Calculated properties

formula & space group & system & experimental value & method & remark & result \\
\hline
Cu3SnSb & P21/m & - & - & AM05 & - & density of states within about 0.4 eV of the Fermi level 0.364 states/eV per atom \\
In5Sn2Bi4 & P2/m, monoclinic & neutral In vacancy (site 2 of 3), vs. pure elements, 33 atoms/cell & - & PBEsol+D3(BJ) & doubtful: it includes the strain energy of another functional's geometry & formation energy 0.65 eV \\
Sr2OPo & P4/nmm & (100) surface, 9.6 Å film & - & rev-vdW-DF2 & - & electron affinity 2.72 eV \\
α-V2O5 & - & substitutional Cu on the vanadium site, 1 out of 8 & undoped V2O5 (orthorhombic Pmmn): optical gap = 2.11 eV (powder, 300 K, UV-vis diffuse reflectance) & HSE06 & doubtful: the run may have ended in a false, metastable or unconverged electronic or spin state & calculated widest gap near the Fermi level 0.776 eV; calculated gap between filled and empty levels 0.000 eV; largest spin moment on one atom 1.291 μB \\